DFT results

When TiLaKO4 in P4/nmm ((001) in-plane biaxial strain of -0.8%) is calculated with r2SCAN, the electron effective mass is 0.88 m_0.
We ran PBE on Nb3ZrC4 in R-3m ((0001) in-plane biaxial strain of -3%) and found that its lattice parameter a is 3.110 Å, its c lattice constant is 32.09 Å, its crystal density is 7.747 g/cm^3, its ⟨d_NN⟩ is 2.228 Å, its shortest Nb nearest-neighbour distance is 2.215 Å and its distance from niobium to the furthest atom in its first coordination sphere is 2.224 Å.
We ran r2SCAN on CdY2S4 thiospinel ((001) in-plane biaxial strain of +1.5%) (remark: without LO-TO splitting) and found that its top zone-centre optical mode is 330 cm⁻¹.
When TaNaSeS in P-6m2 is calculated with LDA, the elastic stiffness coefficient c33 is 137.0 GPa, the elastic stiffness coefficient c44 is 44.35 GPa, the Poisson's ratio from the Hill-averaged bulk and shear moduli is 0.238, the aggregate compressional wave velocity V_P is 4.620 km s⁻¹, the polycrystalline transverse sound velocity is 2.708 km s⁻¹ and the Debye temperature derived from elastic moduli is 340.7 K.
When AuKO2 in Cmcm is calculated with HSE06@PBE, the computed minimum direct band gap is 3.846 eV.
When Co in Fm-3m is calculated with rSCAN, the density of states N(E) averaged over approximately E_F ± 0.2 eV is 0.719 states/eV per atom, the Fermi-surface average of v_F is 5.214 10⁵ m/s, the spin polarisation of the electronic states near the Fermi level is -66.77 % and the highest spin magnetic moment among all atomic sites is 1.943 μB. In experiments on Co (cubic close-packed (fcc), nanocrystalline, Fm-3m), the ordered moment is 1.8 μB (film, 21.6 nm, for Co, 300 K, SQUID magnetometry).
We ran HSE06@PBE on SiGeO4 in Cmmm (-0.75% biaxial strain in the (001) plane) and found that its computed minimum direct band gap is 5.157 eV.
We ran r2SCAN on beta-AlNi and found that its density of states N(E) averaged over approximately E_F ± 0.2 eV is 0.396 states/eV per atom, its Fermi-surface average of v_F is 7.630 10⁵ m/s and its m.p. is 2070 K. In experiments on it, the melting point is 1955 K (differential thermal analysis).
When WLa2O6 in R-3 is calculated with PBE (remark: without LO-TO splitting), the top zone-centre optical mode is 818 cm⁻¹.
When NbTaLi2O6 in Fm-3m is calculated with GW (G0W0 from PBE), the computed minimum direct band gap is 2.901 eV.
We ran PBE0 on RuLaBa2O6 in P-1 and found that its net magnetic moment μ is 0.30 μ_B/atom.
We ran HSE06@PBE on α-CsSnI3 in Pm-3m and found that its computed minimum direct band gap is 0.828 eV.
When GeBi2Sb2Te7 in P3m1 ((0001) in-plane biaxial strain of -0.8%) is calculated with optB88-vdW, the electron effective mass is 0.13 m_0.
We ran r2SCAN on Hf3Ti3N4O6 in Cm and found that its computed minimum direct band gap is 2.433 eV.
We ran rev-vdW-DF2 on TaScP2Cl2 in P2/m and found that its cell volume per atom is 21.0 Å3/atom.
When Mo2ZrHfSi2 in Pmc2_1 ((001) biaxial strain, ε_∥ = +1.6%, ε_⊥ = 0) is calculated with r2SCAN, the ⟨d_NN⟩ is 2.616 Å, the shortest Mo nearest-neighbour distance is 2.541 Å and the distance from molybdenum to the furthest atom in its first coordination sphere is 2.763 Å.
When GeHg2SnO5 in P3m1 is calculated with PBE+D3(BJ), the cell volume per atom is 14.8 Å3/atom.
When Zn3Mg5O8 in R3m ((0001) in-plane biaxial strain of -2.25%) is calculated with PBEsol, the energy relative to the unstrained structure is 11.46 meV per atom and the mean biaxial stress (tension positive) is -8.896 GPa.
When ZrSiO4 in F-43m (P = 1.5 GPa) is calculated with PBEsol, the ε(0) is 4.1. Measurements on ZrSiO4 (phase not stated) at ambient pressure find a static permittivity of 12 (293 K).
We ran PBE on Ca3SiS in Pm-3m and found that its formation energy is -0.81 eV/atom.
We ran PET-MAD-S 1.6 (machine-learned potential) on W2AlAgO8 in C2/c and found that its cell volume per atom is 11.2 Å3/atom.
When Ge3Si3N8 in R3 ((10-10) biaxial strain, ε_∥ = +2.4%, ε_⊥ = 0) is calculated with HSE06@PBE, the computed minimum direct band gap is 3.758 eV.
When Li4Mg2SiSn in Cmm2 (uniaxially strained by +1% along [001]) is calculated with MACE-MPA-0 (machine-learned potential), the energy relative to the unstrained structure is 0.145 meV per atom and the uniaxial stress (tension positive) is 0.247 GPa.
When In2O3 in Fdd2 is calculated with r2SCAN+D3(BJ)-ATM, the computed E_gap is 1.25 eV. Measurements on In2O3 (bixbyite, Ia-3) find a band gap of 2.7 eV (indirect, from optical absorption, approximate).